Calculated properties

With PET-OMat-S (machine-learned potential), we obtain for SbTaAs2Cl2 [P-6m2] (remark: doubtful: it includes the strain energy of another functional's geometry) a ΔE_f of -0.20 eV/atom.
Experimentally, PdSn4 (Ccce) has a volume of 23.55 Å³/atom (diffraction). With SevenNet-0 (machine-learned potential), we obtain for PdSn4 [No. 68] a volume per atom of 24.9 Å^3/atom.
When unstrained Ga2Se3 (Cc) is measured, the volume is 24.56 Å³/atom (diffraction). With PET-MAD-S 1.6 (machine-learned potential), we obtain for monoclinic digallium triselenide (-1% biaxial strain in the (100) plane) a volume per atom of 24.8 Å^3/atom.
With PET-MAD-S 1.6 (machine-learned potential), we obtain for In4AlGaSb6 [No. 156] (-0.8% biaxial strain in the (0001) plane) an energy difference ΔE with respect to the unstrained lattice of 1.253 meV atom⁻¹ and an average in-plane normal stress (+ tensile, − compressive) of -0.760 GPa.
Calculations on HfZr3O8 [I-42m] with MACE-MPA-0 (machine-learned potential) yield a volume per atom of 11.7 Å^3/atom.
With HSE06@PBE, we obtain for YInAl2O6 [R32] a calculated E_g of 3.95 eV.
Calculations on TaW3S8 [No. 8] (+2% biaxial strain in the (100) plane) with LDA (remark: doubtful) yield a DOS within ~0.4 eV of E_F of 0.208 states/eV per atom.
With PET-OMat-S (machine-learned potential), we obtain for HfMoO5 [No. 12] (-2.4% uniaxial strain along [100]) (remark: without LO-TO splitting) a highest-frequency Γ mode without LO–TO splitting of 917 1/cm.
Calculations on ordered InP0.75Sb0.25 [No. 38] with r2SCAN yield a Hill shear modulus of 30.01 GPa, a Young's modulus (Voigt–Reuss–Hill average) of 77.12 GPa, an isotropic Poisson ratio (VRH) of 0.285, a calculated Vickers hardness (empirical relation) of 4.531 GPa, a longitudinal sound velocity v_l (polycrystalline) of 4.468 km/s and a v_t (polycrystal) of 2.450 km/s.
Calculations on CsCl-type MgAg with LDA yield a DOS within ~0.2 eV of E_F of 0.276 states/eV per atom and an average band velocity magnitude at E_F of 12.71 10⁵ m/s.
Calculations on BaCaZr2O6 [P4/mmm] (started as P4/mmm (form 2)) with SevenNet-0 (machine-learned potential) yield a ΔE_f of -3.18 eV/atom.
With MACE-MPA-0+D3(BJ) (machine-learned potential), we obtain for Cs2Sn2Br3I3 [No. 47] (remark: without LO-TO splitting) a highest-frequency Γ mode without LO–TO splitting of 122 1/cm.
Calculations on a freestanding sheet of stannous oxide with MS2 yield an ionization potential (IP) of 5.79 eV.
Calculations on Hg4CBr4 [I4/mmm] with r2SCAN (remark: doubtful) yield a DOS within ~0.2 eV of E_F of 0.135 states/eV per atom.
Calculations on Lu2AgTl [No. 225] with r2SCAN yield a DOS within ~0.2 eV of E_F of 0.505 states/eV per atom and an average band velocity magnitude at E_F of 4.084 10⁵ m/s.
Calculations on HfTiNbN3 [Cmcm] with MACE-MPA-0 (machine-learned potential) yield a ΔE_f of -1.51 eV/atom.
Calculations on In2BSb3 [No. 44] with r2SCAN yield a calculated E_g of 0.00 eV.
Calculations on SnPt2S6 [No. 162] with rev-vdW-DF2 (remark: doubtful) yield an effective mass of electrons of 0.84 m0.
With PET-OMat-S (machine-learned potential), we obtain for Ga5N4As [No. 160] a min. optical phonon freq. at Γ (imag. as negative) of 57.76 1/cm.
Calculations on MgZnSnO4 [Imma] (at 6 GPa) with GLLB-SC yield a calculated E_g of 3.91 eV.
Experimentally, LaCo2P2 (I4/mmm) has an ordered moment of 0.44 μB (tetragonal ThCr2Si2-type, for Co, neutron powder diffraction). Calculations on ThCr2Si2-type LaCo2P2 [No. 139] with LDA yield a DOS within ~0.2 eV of E_F of 0.789 states/eV per atom and a largest on-site spin moment of 0.001 Bohr magnetons.
Calculations on Ca2HgB2O6 [No. 166] with r2SCAN (remark: doubtful) yield a harmonic mean of the directional hole effective masses of 1.323 m0.
Calculations on CaSnO2S [No. 123] with MACE-MPA-0 (machine-learned potential) yield a min. optical phonon freq. at Γ (imag. as negative) of -270.5 1/cm.
With PBEsol, we obtain for Ge2SiC [No. 8] (+3% uniaxial strain along [001]) a DOS within ~0.2 eV of E_F of 0.114 states/eV per atom, an energy difference ΔE with respect to the unstrained lattice of 6.493 meV atom⁻¹ and a σ (uniaxial, tension positive) of 4.311 GPa.